Computed values

Crystal & Space group & Functional & Result & lab value \\
\hline
K$_2$Ni$_3$S$_4$ & Fddd, orthorhombic & DFT-r2SCAN & electrons per atom (filled shells, K 3p) 6.0; band centre from the valence band top (filled shells, K 3p) -14.43 eV; electrons per atom (filled shells, Ni 3d) 8.7; band centre from the valence band top (filled shells, Ni 3d) -1.62 eV; electrons per atom (filled shells, S 3p) 4.8; band centre from the valence band top (filled shells, S 3p) -3.76 eV & - \\
Hf$_4$GaC$_2$ & Cmcm, orthorhombic & DFT-r2SCAN & bulk modulus 175 GPa & - \\
LaMg4Al2 & Cmmm & DFT-r2SCAN & wavelength (dip in reflectance) 550 nm; reflectance (dip in reflectance) 65 % & - \\
TlSO3Cl & R-3m, no. 166 & r²SCAN shifted to the HSE06 gap & refractive index at 589 nm (across c) 1.83; refractive index at 589 nm (along c) 1.96 & - \\
C$_2$H$_4$BrN$_3$ & P2$_1$/c, monoclinic & r²SCAN+rVV10 & distance to the next valence band 0.00 eV & - \\
Cu$_4$SnS$_4$ & Pnma, orthorhombic & DFT-HSE06 & calculated least direct gap 0.58 eV; calculated band gap with spin-orbit coupling 0.58 eV; calculated least direct gap with spin-orbit coupling 0.58 eV & band gap 0.92 eV, band gap 0.92 eV (orthorhombic room-temperature phase, powder, 300 K, diffuse reflectance spectroscopy) \\
Nb$_9$Ni$_4$Si & I4/mcm, tetragonal & DFT-r2SCAN & volume 15.4 Å³ per atom & - \\
Sr2RhPtAl4 & Amm2 & DFT-r2SCAN & electrons per atom (filled shells, Rh 4d) 8.6; band centre from the Fermi level (filled shells, Rh 4d) -2.63 eV; electrons per atom (filled shells, Pt 5d) 9.1; band centre from the Fermi level (filled shells, Pt 5d) -3.98 eV; electrons per atom (filled shells, Al 3p) 2.4; band centre from the Fermi level (filled shells, Al 3p) -2.75 eV & - \\
BaCa$_2$MgIn$_4$ & R$\bar{3}$m, rhombohedral & DFT-r2SCAN & interband ε2 (0.5 eV) 32; interband ε2 (0.75 eV) 66; interband ε2 (1 eV) 56; interband ε2 (1.25 eV) 45; interband ε2 (1.5 eV) 32; interband ε2 (2 eV) 17 & - \\
Au$_2$Zn & Immm, orthorhombic & DFT-r2SCAN & absorption of a small sphere in water (400 to 700 nm) 26 μm²/μm³; absorption of a small sphere in water (700 to 1350 nm) 1.6 μm²/μm³ & - \\
YbMgGe & Pnma, orthorhombic & DFT-r2SCAN & mean Bader basin volume (Yb) 18.5 Å³; mean Bader basin volume (Mg) 7.5 Å³; mean Bader basin volume (Ge) 40.9 Å³ & - \\
1T-TiSeS & P3m1, trigonal & r²SCAN+rVV10 & elastic constant (C11) 132 GPa; elastic constant (C12) 29.1 GPa; elastic constant (C13) 11.2 GPa; elastic constant (C33) 41.5 GPa; elastic constant (C44) 13.0 GPa; elastic constant (C14) -3.5 GPa & - \\
C$_7$H$_9$N & P4$_3$, tetragonal & r²SCAN+rVV10 & electrons per atom (filled shells, C 2p) 2.9; band centre from the valence band top (filled shells, C 2p) -4.56 eV; electrons per atom (filled shells, H 1s) 0.7; band centre from the valence band top (filled shells, H 1s) -5.68 eV; electrons per atom (filled shells, N 2p) 4.2; band centre from the valence band top (filled shells, N 2p) -3.96 eV & - \\
Y$_4$Ir$_3$Ag & R$\bar{3}$m, rhombohedral & DFT-r2SCAN & interband ε2 (3 eV) 8.8; interband ε2 (5 eV) 10 & - \\
C$_3$H$_5$N$_3$S & P2$_1$/c, monoclinic & r²SCAN+rVV10 shifted to the HSE06 gap & refractive index at 589 nm (at 45° from a) 1.62; refractive index at 589 nm (along b) 1.87; refractive index at 589 nm (at 16° from c) 1.91 & - \\
InGa6Al & P4/mmm & DFT-r2SCAN & colour CIELAB (L*) 97; colour CIELAB (a*) 0.00; colour CIELAB (b*) 0.00; colour CIELAB (C*) 0.00 & - \\